Calculated properties

WC predicts that cubic perovskite cesium lead tribromide has a mh* (harmonic average over directions) of 0.139 m₀. As measured, CsPbBr3 (Pnma) has a hole mass of 0.24 m_e (single crystal, angle-resolved photoelectron spectroscopy).